First-principles data

Formula, Space group, Case, Theory, Volume [Å³/atom], observed
Mo2W2GeSi7, "Pm, monoclinic", -, DFT-PBE, 13.9, -
MoW2NbS8, "Pmm2, orthorhombic", +1% biaxial strain in the (010) plane, GFN1-xTB (tight binding), 17.2, -
HgZnSTe, P-4m2, -, MACE-MPA-0 (machine-learned potential), 28.1, -
CoCs3Br5, "I4/mcm, tetragonal", spins alternating (101) planes, DFT-PBEsol, 37.3, CoCs3Br5 (I4/mcm): volume 37.39 Å³/atom (diffraction)
NbLi2SbO6, "R3, rhombohedral", -, MACE-MPA-0 (machine-learned potential), 11.8, -
ZnCdS2, "P3m1, trigonal", -, DFT-PBEsol, 21.8, -
ThZn4C4, I4/m, -, PET-OMat-S (machine-learned potential), 13.1, -
AuCs2AsF6, "Fm-3m, cubic", -, DFT-PBE, 20.0, -